Computed values

Within SCAN+rVV10, Sr4In6O12S (space group I-43m) is found to have a formation energy from the elements of -2.1 eV atom⁻¹.

Within PBEsol, RbBrF2 (space group R-3m) is found to have a formation energy from the elements of -1.8 eV atom⁻¹.

CsHfCl3 (space group P63/mmc, #194) was studied in PBEsol (remark: without LO-TO splitting), where its highest-frequency Γ mode without LO–TO splitting equals 271 cm⁻¹.

Within MACE-MPA-0 (machine-learned potential), Sc6Zn7 (space group R-3m, #166) is found to have a bulk modulus of 66 GPa.

Within CHGNet 0.3.0 (machine-learned potential), NiPt (space group Amm2, #38) (+1% uniaxial strain along [001], other dimensions held) is found to have a strain energy of 0.971 meV atom⁻¹ and a uniaxial stress (tension positive) of 2.379 GPa.

In experiments on unstrained MnPd (Pm-3m), the volume is 15.63 Å³/atom (diffraction). B2 MnPd (-2% biaxial strain in the (111) plane) was studied in r2SCAN (remark: not the ground state), where its atomic volume equals 15 Å³ per atom.

Within r2SCAN, Au2AgSn (space group P4/mmm) is found to have a bulk modulus of 102 GPa.

Within HSEsol, lutetium disilicide (space group I41/amd, #141) is found to have a calculated energy gap of 0.0 eV.